Calculated properties

Calculations on Fe2Co3Pt [Cmmm, no. 65] with MACE-MPA-0 (machine-learned potential) yield a bulk modulus B_0 of 205 GPa.
With PET-MAD-S 1.6 (machine-learned potential), we obtain for Cs2AgAsCl6 [P4/mmm, no. 123] a bulk modulus B_0 of 27 GPa.
Calculations on Na6O2BrI [P4/mmm] with SevenNet-0 (machine-learned potential) yield a bulk modulus B_0 of 36 GPa.
With PET-OMat-S (machine-learned potential), we obtain for RuSi2 [Fm-3m, no. 225] (in the unit cell of NiSi2) a bulk modulus B_0 of 281 GPa.
With SevenNet-l3i5 (machine-learned potential), we obtain for SrZnOTe [Cmcm] a bulk modulus B_0 of 47 GPa.
With MACE-MPA-0 (machine-learned potential), we obtain for ordered Sn0.2Si0.8C [P3m1, no. 156] a bulk modulus B_0 of 192 GPa.
Calculations on fcc Fe [Fm-3m] with GGA-PBE (remark: not the ground state) yield a bulk modulus B_0 of 205 GPa. In experiments on it, the bulk modulus is 127 GPa (fcc, zero-pressure value from linear pressure fit, synchrotron X-ray diffraction).
With PET-MAD-S 1.6 (machine-learned potential), we obtain for marcasite-type RuSb2 [Pnnm] a bulk modulus B_0 of 117 GPa.
Calculations on L12 ZrIr3 [Pm-3m, no. 221] with GGA-PBE yield a bulk modulus B_0 of 271 GPa.
With SCC-DFTB (tight binding), we obtain for Si [C2/m] a bulk modulus B_0 of 90 GPa. Measurements on Si (diamond structure, Fd-3m) find a bulk modulus of 102 GPa (single crystal).
Calculations on potassium metatitanate (K2TiO3) [Immm, no. 71] with MACE-MPA-0 (machine-learned potential) yield a bulk modulus B_0 of 74 GPa.
With GFN1-xTB (tight binding), we obtain for rock-salt vanadium(IV) carbide a bulk modulus B_0 of 213 GPa.
Calculations on rock-salt hafnium(III) nitride with optB88-vdW yield a bulk modulus B_0 of 274 GPa. When HfN (Fm-3m) is measured, the bulk modulus is 260 GPa.
Calculations on Ge3C [P-4m2, no. 115] with r²SCAN yield a bulk modulus B_0 of 106 GPa.
Calculations on NbZr2Ta5Si4 [Cmm2] with MACE-MPA-0 (machine-learned potential) yield a bulk modulus B_0 of 199 GPa.
With PET-OMAD-S (machine-learned potential), we obtain for Mg4HfN4 [P-43m, no. 215] a bulk modulus B_0 of 133 GPa.
Calculations on ordered CdTe0.75Se0.25 [R3m, no. 160] with GGA-PBEsol yield a bulk modulus B_0 of 51 GPa.
Calculations on Mg3SeTe2 [I-4m2] with GGA-PBEsol yield a bulk modulus B_0 of 39 GPa.
Calculations on rock-salt ScN [Fm-3m] with GGA-PBEsol yield a bulk modulus B_0 of 214 GPa. When it is measured, the bulk modulus is 221 GPa (powder, synchrotron XRD in a diamond anvil cell to 53.9 GPa).
Calculations on SrTi3O6 [P4/mmm, no. 123] with MACE-MPA-0 (machine-learned potential) yield a bulk modulus B_0 of 178 GPa.
With PET-MAD-S 1.6 (machine-learned potential), we obtain for In2NP [P-4m2, no. 115] a bulk modulus B_0 of 91 GPa.
Calculations on ScGaAs2O8 [P-4, no. 81] with GGA-PBEsol yield a bulk modulus B_0 of 17 GPa.
Calculations on Ti2NbRu3 [P4/mmm] with PET-OMAD-S (machine-learned potential) yield a bulk modulus B_0 of 217 GPa.
With GGA-PBE, we obtain for ordered Sc0.5In0.5N [C2/m, no. 12] a bulk modulus B_0 of 178 GPa.